compound; space group; system; method; remark; result; measured
BaInAlTe4; P4/nbm, tetragonal; -; r2SCAN; -; heat of formation -1.03 eV per atom; -
Li6Mg3Tl; P2_1/m, monoclinic; -; r2SCAN; -; "v_F (rms) 7.57 10⁵ m/s; unscreened plasma frequency along a 4.85 eV; b-axis plasma frequency 5.88 eV; c-axis plasma energy ħω_p 4.67 eV"; -
K2SiAs2; Ibam, orthorhombic; -; r2SCAN; -; bulk modulus B 24 GPa; -
Mg3CdO4; Pmn2_1, orthorhombic; -; derived from AMSET without the carriers' screening of phonons (r2SCAN's bands fitted to HSE06's, with spin-orbit coupling), and from the phonons' Boltzmann equation (r2SCAN); -; dimensionless figure of merit at 900 K, optimized over hole concentration, with the phonon thermal conductivity scaled from 300 K 0.0268; -
Li5ReN4; Pmmn, orthorhombic; (101) surface plane; r2SCAN+rVV10; -; surface energy σ 0.89 J m-2; -
L12 MnZn3; -; -; r2SCAN; -; average volume per atom 13.8 Å3/atom; volume = 14.38 Å³/atom (diffraction)
ScPt2In2; P-3m1, trigonal; -; r2SCAN+rVV10; -; "shear modulus G 52 GPa; modulus of elasticity in tension 139 GPa"; -
Sr3Zn2; Cmmm, orthorhombic; (010) surface plane; r2SCAN; -; surface energy σ 0.37 J m-2; -
Sr3In2Ge; Cmcm, orthorhombic; (010) surface plane; r2SCAN+rVV10; -; vacuum work function 2.60 eV; -
Sc5Si2Te2; Cmcm, orthorhombic; -; r2SCAN; -; "mass per unit volume 4.39 g/cm3; energy above the lowest-energy combination of other phases 175 meV atom⁻¹; E_coh per atom 4.67 eV per atom; total density of states (TDOS) at E_F 0.59 per eV per atom"; -
NbW4; R-3m, rhombohedral; (11-20) surface plane; r2SCAN; -; vacuum work function 4.69 eV; -
AuSi; P6_3/mmc, hexagonal; -; r2SCAN; -; "v_F (rms) 10.50 10⁵ m/s; unscreened plasma frequency along a 7.38 eV; b-axis plasma frequency 7.38 eV; c-axis plasma energy ħω_p 7.52 eV"; -
Ti6AuIn; Pm-3, cubic; -; r2SCAN; -; average volume per atom 17.2 Å3/atom; -
Ta3NbC4; Cmmm, orthorhombic; -; r2SCAN; -; "mass per unit volume 12.72 g/cm3; energy above the lowest-energy combination of other phases 8 meV atom⁻¹; total density of states (TDOS) at E_F 0.31 per eV per atom"; -
orthorhombic NaTaO3; Pnma, orthorhombic; -; G0W0 from r2SCAN (with r2SCAN's spin-orbit coupling added); -; "computed lowest direct G₀W₀ quasiparticle gap including SOC 4.51 eV; computed energy difference between the lowest direct and fundamental quasiparticle gaps (G₀W₀ including spin–orbit coupling) 0.00 eV"; -
Pr2TiO5; Pnma, orthorhombic; -; HSE06; 4f levels left out; "computed smallest direct band-gap energy E_g,dir 5.26 eV; computed SOC-corrected band gap 5.16 eV"; -
GeBrF; Pnma; wavelength: 200, thickness: 2000, diameter: 50, bias: 3, gap: HSE06, bands: semilocal; HSE06, with r2SCAN's spin-orbit correction; -; computed photodiode band gap 3.91 eV; -
SrYScTe4; Pnma, orthorhombic; (001) surface plane; r2SCAN; -; surface energy σ 0.50 J m-2; -
Y3SiN2; P6_3/mmc, hexagonal; -; r2SCAN; -; bulk modulus B 127 GPa; -
AlTa2O6; P4_2/mnm, tetragonal; -; HSE06, on the structure from r2SCAN; -; ion-clamped dielectric constant from the HSE06 hybrid functional 5.89; -
MnMoTeO6; P21212; -; HSE06, on the structure from r2SCAN+U+rVV10, of the electrons alone, at long wavelengths; -; "birefringence 0.235; n 2.081"; -
CuNiSbS3; P212121; -; r2SCAN+rVV10; -; "shear modulus G 28 GPa; modulus of elasticity in tension 72 GPa"; -
PbSnS2; Pmc21; -; r2SCAN+rVV10; -; average volume per atom 25.2 Å3/atom; -
Ruddlesden-Popper Sr4Fe3O10; -; -; Meep, on r2SCAN+U; -; "wire-grid polarizer extinction ratio at 248 nm 3.2 dB; WGP transmission T (λ = 248 nm) 63 %"; -
Cd2ZnTe3; Cc, monoclinic; (010) surface plane; r2SCAN+rVV10; -; surface energy σ 0.39 J m-2; -
scheelite-type LuVO4; -; -; r2SCAN; -; magnetic moment 0.00 Bohr magnetons per atom; -
Tl2MgSnTe4; I-42m, tetragonal; wavelength: 530, thickness: 500, diameter: 5, bias: 0, gap: HSE06, bands: semilocal; AMSET (on r2SCAN's bands); -; "electron drift mobility in the photodiode 29.5 cm²/Vs; mobility μ_p of holes in the photodiode material 26.2 cm²/Vs"; -
Bi2SeS2; Pnma, orthorhombic; -; HSE06+D3; -; magnetic moment 0.00 Bohr magnetons per atom; -
BeGaAlTe4; I-4; -; r2SCAN; -; largest eigenvalue of κ_lat (r2SCAN, phonon BTE, T = 300 K) 8.75 W m-1 K-1; -
SrZn2O3; Immm, orthorhombic; -; r2SCAN; -; largest eigenvalue of κ_lat (r2SCAN, phonon BTE, T = 300 K) 4.96 W m-1 K-1; -
La3Ga3Al2SnO14; P321, trigonal; (10-12) surface plane; r2SCAN; -; surface energy σ 1.52 J m-2; -
chalcopyrite MgGeP2; -; (116) surface plane; r2SCAN; may be polar; surface energy σ 0.89 J m-2; -